Simulation summary

At the r2SCAN level, Ni3As2Se2 (P-3m1, #164) shows an atomic volume of 16.4 Å3/atom.

At the r2SCAN level, the barium palladium phosphide BaPdP (P2_13, #198) shows an atomic volume of 23.9 Å3/atom.

According to PBE, intermetallic HfOs (Pm-3m, #221) has an atomic volume of 17.3 Å3/atom. When it is measured, the volume is 16.99 Å³/atom (diffraction).

According to r2SCAN, the barium yttrium fluoride BaYF5 (C2/c, #15) has an atomic volume of 15.0 Å3/atom.

At the r2SCAN level, HfZrGe2 (P21/m) shows an atomic volume of 18.5 Å3/atom.

According to r2SCAN, Pr3FeAl3Si2 (P-62m) has an atomic volume of 21.2 Å3/atom.

At the r2SCAN level, the silver antimonide Ag11Sb (C2/m, #12) shows an atomic volume of 18.1 Å3/atom.

According to r2SCAN, NbSiAs (P4/nmm, #129) has an atomic volume of 16.2 Å3/atom. As measured, it has a volume of 16.04 Å³/atom (diffraction).

At the r2SCAN level, Y3CNF2 (R3m, #160) shows an atomic volume of 14.8 Å3/atom.

According to PBE, intermetallic Th2Ru2In (P4/mbm, #127) has an atomic volume of 22.7 Å3/atom.

According to r2SCAN, intermetallic PtZn (Pm-3m, #221) has an atomic volume of 14.1 Å3/atom. Experiment gives PtZn (P4/mmm) a volume of 14.40 Å³/atom (diffraction).

According to r2SCAN+rVV10, the palladium copper hydride PdCuH (P4/mmm, #123) has an atomic volume of 9.6 Å3/atom.